Simulation summary

Crystal	Symmetry	System	Method	Remark	Result	expt.
TaCoCuAl	Pmm2	-	PET-OMat-S (machine-learned potential)	-	heat of formation -0.06 eV per atom	-
VIr2Zn	P4/mmm	(001) in-plane biaxial strain of -2%	r²SCAN	-	mean atomic volume 13.5 Å³ per atom	-
Cd2Be2SeTe3	P3m1	-	PET-OMat-S (machine-learned potential)	-	elastic stiffness coefficient c44 17.98 GPa; isotropic Poisson ratio (VRH) 0.328; polycrystalline P-wave velocity 3.555 km s⁻¹; isotropic aggregate VS 1.800 km s⁻¹; elastic-constant Debye temperature TD 198.5 K	-
Sn4SSeTe2	Pmm2	-	MS-B86bl	-	mean atomic volume 29.2 Å³ per atom	-
2H-WSe2	P63/mmc	at 4.5 GPa	PET-OMAD-S+D3(BJ) (machine-learned potential)	-	mean atomic volume 17.9 Å³ per atom	WSe2 (P63/mmc) at ambient pressure: volume = 20.26 Å³/atom (diffraction)
Sn2Si3C4Ge	R3m	-	r²SCAN	-	density of electronic states g(E) within roughly 0.2 eV on either side of the Fermi level 0.095 states/eV per atom	-
YGaAl2N4	P-42m	-	PET-MAD-S 1.6 (machine-learned potential)	-	arithmetic mean of the Voigt and Reuss shear moduli 71.06 GPa; Hill-averaged Young's modulus 187.4 GPa; elastic stiffness coefficient c11 230.4 GPa; elastic stiffness coefficient c12 139.6 GPa; elastic stiffness coefficient c13 141.7 GPa; elastic stiffness coefficient c33 241.7 GPa	-
In2Sb2S3Se3	R3m	-	PET-OMAD-S+D3(BJ) (machine-learned potential)	-	bulk modulus B 48 GPa	-
Al4NAs3	Amm2	+0.5% biaxial strain in the (001) plane	r²SCAN	doubtful: the average over energy may be far from the value at the Fermi level itself, and can even change the other way	density of electronic states g(E) within roughly 0.2 eV on either side of the Fermi level 0.077 states/eV per atom	-
Mg2Cd2STe3	Cm	(001) in-plane biaxial strain of -1.2%	GGA-PBEsol	-	lowest optical-branch frequency at the BZ center (negative for an imaginary mode) 30.23 1/cm	-
Al2WMo	P4mm	-	GGA-PBEsol	-	bulk modulus B 186 GPa	-
NaLiAu2Pb2Te4	P2	-	GGA-PBEsol	-	lowest optical-branch frequency at the BZ center (negative for an imaginary mode) 26.33 1/cm	-
Ba3GeS5	P-43m	-	GGA-PBEsol	-	mean atomic volume 31.1 Å³ per atom	Ba3GeS5 (Pnma): volume = 27.49 Å³/atom (296 K, diffraction)
BeCd3Se4	P-43m	-	GGA-PBEsol	doubtful	average ε∞ 7.382; isotropically averaged refractive index n(λ → ∞) 2.717	-
Cd6Se3Te2S	P31m	-	HSE	-	mean atomic volume 30.3 Å³ per atom	-
ZrCl4	I-42m	-	rVV10	-	mean atomic volume 30.2 Å³ per atom	ZrCl4 (P2/c): volume = 27.82 Å³/atom (diffraction)
AlNbO4	Cmmm	-	r2SCAN+rVV10	-	theoretical E_gap 1.98 eV	-
YCu2Al	R-3m	-	PET-MAD-S 1.6 (machine-learned potential)	-	lowest optical-branch frequency at the BZ center (negative for an imaginary mode) 117.3 1/cm	-
Na3Ir3SeS5	Cm	-	GGA-PBEsol	-	isotropic aggregate VS 2.316 km s⁻¹; elastic-constant Debye temperature TD 293.3 K	-
KBa2BiO5	Immm	(010) in-plane biaxial strain of -3%, no out-of-plane cell relaxation	r²SCAN	without LO-TO splitting	ω_max(Γ) 658 1/cm	-
B3PAsSb	Cm	+1.6% [100] uniaxial strain, lateral dimensions fixed	DD-RSH-CAM	-	theoretical Eg (direct) 1.547 eV	-
BeCd2Zn2S5	Imm2	-	r²SCAN	-	electron effective mass m* 0.21 m_e	-
InGaSSe2	R3m	-	PET-OMat-S+D3(BJ) (machine-learned potential)	-	bulk modulus B 32 GPa	-
CaInGeH	P3m1	-	SevenNet-l3i5 (machine-learned potential)	doubtful: it relaxed to a cell whose proportions differ from the given one's by over 8%	lowest optical-branch frequency at the BZ center (negative for an imaginary mode) 98.08 1/cm	-